La11In6Ge4 (I4/mmm): calculated and measured properties

Volume. Calculations give 30.31 Å³/atom with r2SCAN. In the lab it is 29.20 Å³/atom (diffraction).